Computed values

Crystal & Space group & System & experiment & Method & Remark & Result \\
\hline
Zn5MgS6 & C2/m & - & - & r²SCAN & - & mean distance from the Zn site to its 6 nearest neighbours 2.540 Å \\
AlB2-type ScZn2 & - & - & - & OFR2 & - & density of states within about 0.2 eV of the Fermi level 0.641 states/eV per atom; mean Fermi velocity 5.007 10⁵ m/s \\
K4NaLi3S2Se2 & Fmm2 & - & - & DFT-LDA & - & volume 22.3 Å³ per atom \\
Mg3Rh2PdIn3 & P-62m & - & - & HSE & without LO-TO splitting & top optical phonon 298 cm⁻¹ \\
NaGaSe2 & I-42d & - & - & r²SCAN & - & calculated band gap 2.40 eV \\
TaV2Si6 & C222 & - & - & HSE & - & calculated band gap 0.00 eV \\
In3Ga3As2Bi4 & Pmm2 & - & - & PET-OMAD-S (machine-learned potential) & without LO-TO splitting & top optical phonon 207 cm⁻¹ \\
Sc2Ni2Si & Immm & - & - & GGA-PBEsol & - & elastic Debye temperature 410.1 K \\
chalcopyrite zinc germanium arsenide & - & - & volume = 22.40 Å³/atom (diffraction) & PET-OMAD-S (machine-learned potential) & - & volume 22.4 Å³ per atom \\
rutile stannic oxide & P42/mnm & uniaxial [110] strain of -3% & unstrained SnO2 (P42/mnm): thermal conductivity = 0.295 W/(cm K), or 29.5 W/(m K) (ceramic, 338.2 K, 98 wt% SnO2, bulk density 6.5 g/cm3); unstrained SnO2 (rutile, P42/mnm): thermal conductivity = 55 W/(m K) (in the basal plane); unstrained SnO2 (tetragonal, P42/mnm): thermal conductivity = 51.4 W/(m K) (single crystal, along c, 298 K, laser flash) & GGA-PBEsol & - & lowest optical phonon at the zone centre (negative if imaginary) 79.71 cm⁻¹; mean lattice thermal conductivity at 300 K 34.12 W/(m K); lattice thermal conductivity across the c axis at 300 K 29.92 W/(m K); lattice thermal conductivity along the c axis at 300 K 42.53 W/(m K); mean lattice thermal conductivity at 300 K with a single isotope of each element 35.64 W/(m K) \\
Cd2AgAu5 & I4/mmm & - & - & GGA-PBEsol & - & bulk modulus 141 GPa \\
fct iron platinum & - & pressurized to 6 GPa & FePt (P4/mmm) at ambient pressure: a = 2.722, c = 3.7 Å; FePt (tetraferroplatinum, P4/mmm) at ambient pressure: density = 15.07 g/cm³ & r²SCAN & - & lattice constant a 2.707 Å; lattice constant c 3.701 Å; density 15.36 g/cm³; mean distance to the nearest neighbour 2.662 Å; shortest distance from Fe to its first shell of neighbours 2.662 Å; longest distance from Fe to its first shell of neighbours 2.707 Å \\
Ni4LiCu & P2/m & - & - & GGA-PBEsol & - & density of states within about 0.4 eV of the Fermi level 1.222 states/eV per atom; spin polarisation near the Fermi level -42.01 %; highest zone-centre vibration of the computed cell 523.1 cm⁻¹; largest spin moment on one atom 0.431 μB; energy of mixing from Ni2Cu and Ni2Li in the P-3m1 structure -22.62 meV/atom \\
Cd7STe6 & R-3m & - & - & PET-OMAD-S (machine-learned potential) & - & energy of formation -0.28 eV per atom \\
PbHg2TeSSe & P21 & at the lattice parameters of CdHg2TeSSe & - & r²SCAN & - & lowest optical phonon at the zone centre (negative if imaginary) 22.55 cm⁻¹ \\
Pd3Pt5 & Amm2 & - & - & HSE & - & calculated band gap 0.00 eV \\